Calculated properties

Compound, Space group, System, Functional, Remark, Result, experimental value
YGa5N6, P-3m1, -, LDA, -, volume 10 Å³/atom, -
δ′-Ti2N, #141, +1% (100) biaxial strain, PBE, -, "near-Fermi-level density of states (DOS, window half-width ≈ 0.2 eV) 0.408 states/eV per atom", -
SnGeSi2O8, #10, "(001)-plane biaxial strain: +2.4%, cell clamped out of plane", HSE06@PBE, -, theoretical electronic band gap 3.4 eV, -
InSc2YN4, #25, -, rSCAN, -, ΔEf -1.6 eV atom⁻¹, -
SnMgS2, -, "two-dimensional structure, uniaxial strain εxx = +4%, x ∥ shortest lattice vector", PBE, doubtful, hole effective mass (harmonic mean over directions) 1.363 m_e, -
B2 RhAl, Pm-3m, at 10 GPa, LDA, -, theoretical electronic band gap 0.0 eV, -
In3I2Br, #187, -, LDA, -, compression modulus 20 GPa, -
ScInAl2O6, R3, -2% biaxial strain in the (11-20) plane, HSE06, -, theoretical electronic band gap 5.2 eV, -
TiN, #194, -, r2SCAN, -, "near-Fermi-level density of states (DOS, window half-width ≈ 0.4 eV) 0.401 states/eV per atom", -
RhFe3N, #221, -, r2SCAN, -, net magnetization 1.9 μ_B/atom, "saturation moment per atom = 1.66 μB (powder, saturation magnetisation)"
KLaO2, R-3m, +1.2% biaxial strain in the (10-10) plane, PBEsol, doubtful, electron effective mass 0.80 m_e, -
Sr2WMoO6, Fm-3m, -, PET-OMat-S (machine-learned potential), -, lowest zone-center optical phonon frequency (negative if imaginary) -162.7 cm⁻¹, -
Hg2SrPAs, #99, -, PET-OMAD-S (machine-learned potential), -, elastic tensor component C11 82.92 GPa; elastic tensor component C12 20.63 GPa; elastic tensor component C13 27.84 GPa; elastic tensor component C33 56.95 GPa; elastic tensor component C44 0.28 GPa, -
Ga3PAs2, Cc, +0.75% biaxial strain in the (010) plane, LDA, -, volume 22 Å³/atom, -
ZnNa2O2, #14, -, vdW-DF-cx, -, theoretical electronic band gap 1.6 eV, -
Al2PSb, #160, -, r2SCAN, -, volume 25 Å³/atom, -
Zr2VY, #156, lattice fixed to that of YHfZr2, PBE, -, "near-Fermi-level density of states (DOS, window half-width ≈ 0.4 eV) 1.377 states/eV per atom; spin polarization P close to the Fermi level 3.80 %; largest local magnetic moment (spin contribution) 1.410 μ_B", -
WHf3CN3, #99, -, PBE, -, theoretical electronic band gap 0.0 eV, -
Si2GeSn, P-4m2, "+2% biaxial strain in the (001) plane, other dimensions held", LDA, without LO-TO splitting, highest optical phonon frequency at Γ 361 cm⁻¹, -
Mg2CrGaO5, P63/mmc, -, r2SCAN, -, net magnetization 0.3 μ_B/atom, -
Ni5PtGe2Si4, #6, -1.5% (010) biaxial strain, PBEsol, doubtful, ΔE vs. the undeformed cell 3.888 meV per atom, -
W2Cu, Fm-3m, -, PET-OMat-S (machine-learned potential), without LO-TO splitting, highest optical phonon frequency at Γ 236 cm⁻¹, -
NbTaLi2O6, #146, -, PBEsol, -, theoretical electronic band gap 3.5 eV, -
CaHBr, P4/nmm, -, r²SCAN+D3(BJ), -, lowest zone-center optical phonon frequency (negative if imaginary) 83.88 cm⁻¹, -
LiC, Immm, +1% biaxial strain in the (010) plane, PBEsol, -, lattice parameter a 3.609 Å; lattice parameter b 4.801 Å; lattice constant c 5.359 Å; mass density 1.356 g cm⁻³; mean NN distance 1.722 Å; smallest first-neighbour distance of carbon 1.259 Å, "LiC (Immm): a = 3.652, b = 4.831, c = 5.434 Å (diffraction, on the paper's own axes); unstrained LiC (orthorhombic, Immm): density = 1.3 g/cm³"
AgGaSSe, R3m, -, PBE+D3(BJ), -, "near-Fermi-level density of states (DOS, window half-width ≈ 0.2 eV) 0.824 states/eV per atom; Fermi-surface average of vF 3.547 10⁵ m/s", -
zircon-type ScPO4, I41/amd, -, rSCAN, doubtful, hole effective mass (harmonic mean over directions) 2.432 m_e, -
Ti5S8, C2/m, +2.4% biaxial strain in the (001) plane, PBEsol, -, volume 18 Å³/atom, -
SnSi7C8, R3m, +1.2% shear strain between [0001] and [1-100], optB88-vdW, -, "theoretical direct gap Eg,dir 2.548 eV", -
ZnPtHf2, #99, -, LAK, doubtful: it includes the strain energy of another functional's geometry, ΔEf -0.6 eV atom⁻¹, -
CdF2, -, "two-dimensional structure, uniaxial strain εxx = +1.6%, x ∥ shortest lattice vector", PET-OMat-S (machine-learned potential), -, lowest zone-center optical phonon frequency (negative if imaginary) 229.2 cm⁻¹, -
arsenolamprite (As), -, [001] axis strained uniaxially by -1.5%, PBE+D3(BJ), without LO-TO splitting, highest optical phonon frequency at Γ 250 cm⁻¹, "unstrained As (orthorhombic black-phosphorus type, Cmce): highest zone-centre phonon = 257.9 cm⁻¹ (polarised Raman spectroscopy)"